Simulation summary

| Crystal | Symmetry | System | observed | Functional | Remark | Result |
|---|---|---|---|---|---|---|
| beta-boron oxide | Cmc21 | - | - | PBEsol | without LO-TO splitting | top zone-centre optical mode 1246 1/cm |
| Nb3Mn5Co3Zn | P3m1 | uniaxial [0001] strain of +1.5% | - | PET-OMat-S (machine-learned potential) | - | volume per atom 12.9 Å3/atom |
| FePd3Ni12 | P4/mmm | - | - | EAM (force field) | - | softest optical mode frequency at q = 0 (negative if unstable) 71.53 1/cm |
| Hf4N2O5 | I4cm | - | - | HSE06 | - | softest optical mode frequency at q = 0 (negative if unstable) 101.5 1/cm |
| SnAu2SbBi2 | Cm | - | - | BEEF-vdW | - | D(E) averaged from about 0.2 eV below to about 0.2 eV above EF 0.409 states/eV per atom |
| Y3As2Bi | P-3m1 | 33% unlike-species pairs, P-3m1 ordering | - | PBEsol | - | D(E) averaged from about 0.4 eV below to about 0.4 eV above EF 0.240 states/eV per atom |
| gold(I) fluoride (AuF) | - | two-dimensional (2D) nanosheet, at the lattice parameters of TlF | - | LDA | - | CBM depth below vacuum 6.85 eV |
| PbGeSeO6 | P312 | - | - | HSE06 | - | formation enthalpy -1.13 eV atom⁻¹ |
| V12Cu3Ni | I4/mmm | - | - | PBEsol | - | calculated energy gap 0.00 eV |
| CoPd3Pt3 | R3m | - | - | PBEsol | - | magnetization M 0.43 Bohr magnetons per atom |
| K2SnHfSe4 | P-1 | - | - | PBEsol | - | volume per atom 26.8 Å3/atom |
| BeCd3S4 | I-42m | uniaxial [110] strain of -1% | - | PBEsol0 | - | calculated energy gap 3.22 eV |
| Sn2Hg6Se6TeS | Imm2 | - | - | PBEsol | - | formation enthalpy -0.22 eV atom⁻¹ |
| C4H8N2S2 | C2/c | - | volume 9.57 Å³/atom (273 K, diffraction) | r²SCAN+D3(BJ) | - | volume per atom 9.3 Å3/atom |
| CCl3F3Si | C2/m | under 2 GPa pressure | - | r²SCAN+D3(BJ) | - | conduction-band effective mass 1.66 m₀ |
| ordered Mg0.25Hg0.75S | R3m | - | - | PBEsol | - | formation enthalpy -0.48 eV atom⁻¹ |